Calculated properties

Crystal  Symmetry  Case  Functional  Remark  Calculated band gap [eV]  lab value
indium(II) telluride  P-6m2  2D sheet, 2 layers  HSE06+D3(BJ)  -  1.61  InTe (P63/mmc): band gap 2.1 eV (film, 1 layer, scanning tunnelling spectroscopy)
Hf<sub>2</sub>ZrSe<sub>6</sub>  C2/m  -  LDA  doubtful: the gap is so narrow that the bands may be crossed or inverted  0.10  -
tungsten digermanide (1 0 0)  I4/mmm  5.0 Å film  r2SCAN+rVV10  -  0.00  -
InGaSeTe  Cm  2D sheet, 2 layers  LDA  -  0.79  -
Rb<sub>2</sub>LiInCl<sub>6</sub>  Fm-3m  -  HSE06@PBE  -  4.36  -
TiNbSiGe (0 1 0)  Cm  9.1 Å film  r2SCAN  -  0.00  -
arsenopyrite (iron arsenide sulfide)  -  -  HSE06  -  1.43  band gap 0.78 eV
Bi2TaSbO8  Immm  -  PBEsol  -  0.22  -
Cd<sub>4</sub>S<sub>3</sub>Te  Amm2  -  HSE06@PBE  -  0.94  -
RhPd  -  slab model of the (110) surface, about 8 Å thick ({100} on the underlying cubic axes), with Ag for the outermost Pd  PBEsol  -  0.00  -
CdSnGe<sub>2</sub>O<sub>7</sub>  C2  -  HSE03  -  3.07  -
Li<sub>2</sub>TaNbO<sub>6</sub>  R3  -  r2SCAN  -  3.85  -
indium monoantimonide (1 1 0)  -  9.2 Å film  MS2  -  0.83  bulk InSb (ZnS type, F-43m): band gap 0.17 eV (298 K)
TiVCN  P4/mmm  -  PBEsol  -  0.00  -
Ti2C  R-3m  -  PBEsol  -  0.00  -
tetragonal perovskite strontium hafnium oxide  -  -  PBEsol  -  3.93  SrHfO3 (cubic perovskite, Pm-3m): band gap 6.1 eV
Ge2SbBiS5  P3m1  -  HSE06@PBE  -  0.87  -
rhombohedral BiAlO<sub>3</sub> (11-20)  R3c  8.1 Å film  HSE06@PBE  -  4.00  -
CdCoF4  Cmmm  (010) surface, 3.5 Å film  RPBE  -  0.00  -
SiGe<sub>3</sub>H  -  2D sheet, with Br for the outermost H  HSE06  -  0.95  -
Na<sub>2</sub>PtH<sub>6</sub> (1 1 0)  Fm-3m  10.2 Å film  HSE06@PBE  -  4.66  -
rutile germanium(IV) oxide (1 0 0)  P4<sub>2</sub>/mnm  6.6 Å film  PBEsol  -  2.40  bulk GeO2 (rutile, P42/mnm): band gap 4.68 eV
zinc-blende copper monobromide (1 1 0)  -  6.1 Å film  HSE06  -  2.46  bulk CuBr (zincblende, F-43m): band gap 2.99 eV
trilithium arsenide  P6<sub>3</sub>/mmc  -  PBE0  -  1.88  -